Simulation summary

[GGA-PBEsol] LaNaSi2O6 [P4/mmm, #123]: elastic constant C33 = 298.5 GPa, elastic constant C44 = 183.2 GPa, Poisson's ratio (Hill average) = 0.247, longitudinal speed of sound in a polycrystal = 8.674 km/s, transverse speed of sound in a polycrystal = 5.031 km/s, elastic Debye temperature = 784.2 K
[DFT-LDA] TiAg [P4/mmm]: computed band gap = 0.0 eV
[G0W0+BSE] 8H-silicon carbide: reflectance at 589 nm = 21.08 %, refractive index at 589 nm = 2.697; vs observed: SiC (moissanite, P63mc): refractive index = 2.69 (single crystal)
[r²SCAN] FePO [P21/c, #14] (remark: doubtful: the cell is unstable against strain in DFT): shear modulus (Hill average) = 91.86 GPa, Young's modulus (Hill average) = 233.6 GPa, Poisson's ratio (Hill average) = 0.272, longitudinal speed of sound in a polycrystal = 7.507 km/s, transverse speed of sound in a polycrystal = 4.204 km/s, elastic Debye temperature = 627.4 K
[GGA-PBEsol] GaNaTe2 [P-4m2, #115]: onset of strong absorption (10 per μm) = 2.250 eV, reflectance at 589 nm = 28.27 %, refractive index at 589 nm = 3.243, extinction coefficient at 589 nm = 0.287, refractive index at 193 nm = 1.413, extinction coefficient at 193 nm = 2.169
[HSE] AlAu6La2 [P-3m1, #164]: computed band gap = 0.0 eV
[r²SCAN] Pb2Au2Mg2Sr [R-3m, #166], keeping the SrMg2Au2Sn2 lattice: mean distance to the nearest neighbour = 2.890 Å, mean distance from the Pb site to its 10 nearest neighbours = 3.141 Å
[HSE06+D3] C4H8N2S2 [C2/c], at 4 GPa: volume = 8 Å³/atom; vs observed: C4H8N2S2 (C2/c) at ambient pressure: volume = 9.57 Å³/atom (273 K, diffraction)